Formula & Space group & System & Theory & Remark & Result & experiment \\
\hline
Li$_{3}$Sb & Immm, #71 & - & GGA-PBEsol & - & cell parameter a 4.592 Å; length of lattice vector b 4.593 Å; lattice parameter c 6.485 Å; ρ$_{calc}$ 3.462 g/cm3; mean nearest-neighbor separation 2.811 Å; average distance from Sb to its 8 nearest neighbors 2.811 Å & Li3Sb (phase not stated): density = 3.2 g/cm³ (290 K) \\
CuPS4 & P-1 & - & r²SCAN+D3(BJ) & - & cell parameter a 5.536 Å; length of lattice vector b 7.510 Å; lattice parameter c 7.541 Å; ρ$_{calc}$ 2.575 g/cm3; mean nearest-neighbor separation 2.066 Å; average distance from P to its 4 nearest neighbors 2.038 Å & - \\
Y$_{2}$IrRh & Fm$\bar{3}$m, #225 & - & r²SCAN & - & cell parameter a 6.830 Å; ρ$_{calc}$ 9.860 g/cm3; mean nearest-neighbor separation 2.957 Å & - \\
zincblende ZnS & - & - & r²SCAN & - & cell parameter a 5.389 Å; ρ$_{calc}$ 4.135 g/cm3; mean nearest-neighbor separation 2.334 Å; average distance from Zn to its 4 nearest neighbors 2.334 Å & a = 5.409 Å (sphalerite (zinc blende)), density = 4.09 g/cm³ (β, 300 K) \\
ScNiAs & F$\bar{4}$3m, #216 & - & r²SCAN & - & cell parameter a 5.799 Å; ρ$_{calc}$ 6.082 g/cm3; mean nearest-neighbor separation 2.511 Å; min. As–1NN distance 2.511 Å; distance from As to its farthest first-shell neighbor 2.511 Å & - \\
C$_{6}$N$_{4}$ & P2$_{1}$/c, #14 & - & r²SCAN+D3(BJ) & - & cell parameter a 6.892 Å; lattice parameter c 9.412 Å; ρ$_{calc}$ 1.410 g/cm3; mean nearest-neighbor separation 1.196 Å; interaxial angle β in the conventional cell 129.5 deg; min. C–1NN distance 1.153 Å & - \\
C2N2 & Pbca & at 1 GPa & HSE06+D3 & - & cell parameter a 5.881 Å; length of lattice vector b 6.947 Å; lattice parameter c 6.097 Å; ρ$_{calc}$ 1.388 g/cm3; mean nearest-neighbor separation 1.152 Å; min. C–1NN distance 1.152 Å & - \\
Sc$_{4}$Sb$_{3}$Se & Pmm2, #25 & - & r²SCAN & - & cell parameter a 4.089 Å; length of lattice vector b 6.821 Å; lattice parameter c 7.099 Å; ρ$_{calc}$ 5.234 g/cm3; mean nearest-neighbor separation 2.895 Å & - \\
MoSiC$_{2}$ & R3m, #160 & - & r²SCAN & - & cell parameter a 3.105 Å; lattice parameter c 16.68 Å; ρ$_{calc}$ 5.296 g/cm3; mean nearest-neighbor separation 1.929 Å & - \\
Ge2Si & Imma & - & r²SCAN & - & cell parameter a 3.951 Å; length of lattice vector b 11.86 Å; lattice parameter c 5.591 Å; ρ$_{calc}$ 4.396 g/cm3; mean nearest-neighbor separation 2.395 Å; average distance from Ge to its 4 nearest neighbors 2.436 Å & - \\
ScBiSb$_{2}$Se$_{2}$Te$_{4}$ & Pm, #6 & +1% biaxial strain in the (010) plane & r²SCAN+D3(BJ) & - & cell parameter a 7.398 Å; length of lattice vector b 4.136 Å; lattice parameter c 10.57 Å; ρ$_{calc}$ 6.167 g/cm3; mean nearest-neighbor separation 2.855 Å; min. Bi–1NN distance 2.975 Å & - \\
KNaMg$_{2}$As$_{2}$ & P4mm, #99 & - & r²SCAN & - & cell parameter a 4.474 Å; lattice parameter c 7.485 Å; ρ$_{calc}$ 2.887 g/cm3; mean nearest-neighbor separation 2.895 Å & - \\
TaO & P4/nmm, #129 & +1.2% uniaxial strain along [001] & r²SCAN & - & cell parameter a 2.842 Å; lattice parameter c 5.703 Å; ρ$_{calc}$ 14.20 g/cm3; mean nearest-neighbor separation 2.182 Å; min. Ta–1NN distance 2.182 Å; distance from Ta to its farthest first-shell neighbor 2.454 Å & - \\
Zr$_{3}$NiO & Cmcm, #63 & +1.5% biaxial strain in the (010) plane & r²SCAN & - & cell parameter a 3.385 Å; length of lattice vector b 10.81 Å; lattice parameter c 8.918 Å; ρ$_{calc}$ 7.088 g/cm3; mean nearest-neighbor separation 2.378 Å; min. O–1NN distance 2.295 Å & - \\
CuSiO$_{3}$ & Pmma, #51 & - & r²SCAN+rVV10 & not the ground state & cell parameter a 8.569 Å; length of lattice vector b 2.831 Å; lattice parameter c 4.618 Å; ρ$_{calc}$ 4.140 g/cm3; mean nearest-neighbor separation 1.684 Å & a = 8.774, b = 2.833, c = 4.636 Å (orthorhombic, CuGeO3 type, powder, standard setting, X-ray diffraction, on the paper's own axes) \\
NbPt$_{3}$ & Pm$\bar{3}$m, #221 & - & r²SCAN & - & cell parameter a 3.974 Å; ρ$_{calc}$ 17.95 g/cm3; mean nearest-neighbor separation 2.810 Å; min. Nb–1NN distance 2.810 Å; distance from Nb to its farthest first-shell neighbor 2.810 Å & - \\
MgHf$_{4}$Zn & P4/mmm, #123 & - & GGA-PBEsol & - & cell parameter a 3.142 Å; lattice parameter c 12.46 Å; ρ$_{calc}$ 10.85 g/cm3; mean nearest-neighbor separation 2.966 Å; average distance from Hf to its 12 nearest neighbors 3.077 Å & - \\
Ti3Cu2 & I4/mmm & at 4 GPa & r²SCAN & - & cell parameter a 3.052 Å; lattice parameter c 15.38 Å; ρ$_{calc}$ 6.278 g/cm3; mean nearest-neighbor separation 2.598 Å & - \\
RbNa$_{2}$As & R$\bar{3}$m, #166 & - & HSE & - & cell parameter a 5.028 Å; ρ$_{calc}$ 2.731 g/cm3; mean nearest-neighbor separation 3.103 Å & - \\
Zr$_{2}$TaNb$_{5}$O$_{12}$ & P1, #1 & - & HSE & - & cell parameter a 6.742 Å; length of lattice vector b 6.748 Å; lattice parameter c 6.756 Å; ρ$_{calc}$ 6.085 g/cm3; mean nearest-neighbor separation 2.044 Å & - \\
Cd2SSe & P-4m2 & +1.5% biaxial strain in the (110) plane & r²SCAN & - & cell parameter a 4.236 Å; lattice parameter c 6.097 Å; ρ$_{calc}$ 5.102 g/cm3; mean nearest-neighbor separation 2.589 Å; min. Cd–1NN distance 2.569 Å; distance from Cd to its farthest first-shell neighbor 2.651 Å & - \\
LaPtIn$_{3}$ & Fmm2, #42 & - & GGA-PBEsol & - & cell parameter a 6.307 Å; length of lattice vector b 6.312 Å; ρ$_{calc}$ 9.371 g/cm3; mean nearest-neighbor separation 2.799 Å; average distance from La to its 12 nearest neighbors 3.465 Å & - \\
MgY$_{2}$Co$_{2}$ & Immm, #71 & at 1.5 GPa & GGA-PBEsol & - & cell parameter a 4.149 Å; length of lattice vector b 5.552 Å; lattice parameter c 8.081 Å; ρ$_{calc}$ 5.708 g/cm3; mean nearest-neighbor separation 2.569 Å & - \\
Cu$_{2}$CdSiS$_{2}$Se$_{2}$ & Fmm2, #42 & at 0.5 GPa & HSE & - & cell parameter a 7.880 Å; length of lattice vector b 7.952 Å; lattice parameter c 10.66 Å; ρ$_{calc}$ 4.869 g/cm3; mean nearest-neighbor separation 2.278 Å; min. Cd–1NN distance 2.583 Å & - \\